Simulation summary

- La5Si3O13 [P63/m]: r2SCAN meta-GGA maximum local moment m_max 0.17 μB, net magnetization 0.00 T, energy by which FM order is favored over the best competing order -2 meV per magnetic atom
- rhombohedral Hf4N3 [R3m, no. 160]: DFT-LDA (remark: the magnetic order is undecided) maximum local moment m_max 0.07 μB, net magnetization 0.07 T, magnitude of the spin polarization at the Fermi level 16 %
- orthorhombic Mn2GdO5: r2SCAN+U maximum local moment m_max 6.88 μB, net magnetization 0.00 T, energy by which FM order is favored over the best competing order -5 meV per magnetic atom
- cubic Al3Co20B6 [Fm-3m, no. 225]: r2SCAN meta-GGA maximum local moment m_max 1.51 μB, net magnetization 0.96 T, magnitude of the spin polarization at the Fermi level 41 %, energy by which FM order is favored over the best competing order 56 meV per magnetic atom; vs experiment: ordered moment 0.6 μB (for Co, thermomagnetic measurement), saturation moment per atom 0.462 μB (tau (Cr23C6 type), per Co atom, extrapolated to 0 K and infinite field)